Simulation summary

crystal  symmetry  system  theory  remark  result  experimental value
LuSc2N3  Immm  (010) surface, 6.9 Å film  LAK  -  ionization energy 3.60 eV  -
Ga$_{3}$Nb$_{3}$N$_{8}$ (gallium niobium nitride)  Pm, #6  substitutional Zn impurity at the Ga site (site 2 of 3), 1-in-6 replacement  PBE  -  substitution energy 1.96 eV  -
intermetallic Mo$_{6}$IrNi  Pm-3, #200  -  vdW-DF-cx  -  density of states within about 0.4 eV of the Fermi level 1.107 states/eV per atom  -
(010)-oriented GeSi$_{2}$N$_{4}$ surface  P2$_{1}$/m, #11  film thickness 7.4 Å  PBEsol  -  electron affinity 4.80 eV  -
GeSb$_{2}$Se$_{4}$  R3m, #160  substitutional S impurity at the Se site (next to 3 Sb), 1-in-16 replacement  rev-vdW-DF2  -  lattice constant a 4.012 Å; lattice constant c 38.90 Å; mean distance from the doped site to its 3 nearest neighbours 2.681 Å; change in volume per atom -0.567 %  -
MgO (magnesium oxide)  Pm-3n, #223  (001)-oriented surface, film thickness 3.8 Å  r2SCAN  -  electron affinity 3.89 eV  MgO (rocksalt, Fm-3m): electron affinity 0.85 eV (300 K)
ordered Al$_{0.25}$In$_{1.75}$O$_{3}$  P1, #1  -  MACE-MPA-0+D3(BJ) (machine-learned potential)  -  transverse speed of sound in a polycrystal 3.184 km/s; elastic Debye temperature 463.7 K  -
Al$_{4}$SnO$_{8}$ (aluminum tin oxide)  C2/m, #12  substitutional Pb impurity at the Al site (6-fold site), doped with 25% lead  PBEsol  -  lattice constant a 12.22 Å; lattice constant b 3.054 Å; lattice constant c 9.584 Å; mean distance from the doped site to its 6 nearest neighbours 2.353 Å; change in volume per atom 13.60 %  -
(001)-oriented ordered Sn$_{0.5}$Ge$_{0.5}$O$_{2}$ surface  P2/c, #13  film thickness 7.6 Å  PBE+D3(BJ)  doubtful: it includes the strain energy of another functional's geometry  surface energy 1.67 J/m2  -
VO$_{2}$ (vanadium oxide)  -  slab model of the (100) surface, thickness ≈ 9 Å  PBE+U  -  net moment 0.33 μB/atom  -
(110)-oriented intermetallic TaTiRu$_{2}$ surface  P4/mmm, #123  film thickness 4.4 Å  PBE  -  work function 4.30 eV  -
(100)-oriented ordered Cd$_{0.8}$Hg$_{0.2}$S surface  I-4m2, #119  film thickness 6.3 Å  PBE  -  surface energy 0.34 J/m2  -
fcc Ni  -  -  PBEsol  -  density of states within about 0.2 eV of the Fermi level 1.734 states/eV per atom; mean Fermi velocity 2.784 10⁵ m/s; spin polarisation near the Fermi level -79.53 %; largest spin moment on one atom 0.629 μB  ordered moment 0.62 μB (for Ni, neutron scattering)
SrCu$_{2}$O$_{3}$ (strontium copper oxide)  Pmmn, #59  substitutional N impurity at the O site (6-fold site), doped with 16.7% nitrogen  PBE  -  lattice constant a 4.085 Å; lattice constant b 11.07 Å; lattice constant c 3.809 Å; mean distance from the doped site to its 2 nearest neighbours 1.831 Å; change in volume per atom 4.155 %  -
VN  P63/mmc  O substituting for N, 25% O  PBE  -  density of states within about 0.4 eV of the Fermi level 0.560 states/eV per atom  -
Ga$_{3}$PAsSb  P3m1, #156  -  PBEsol  doubtful: it includes the strain energy of another functional's geometry  energy of formation -0.22 eV/atom  -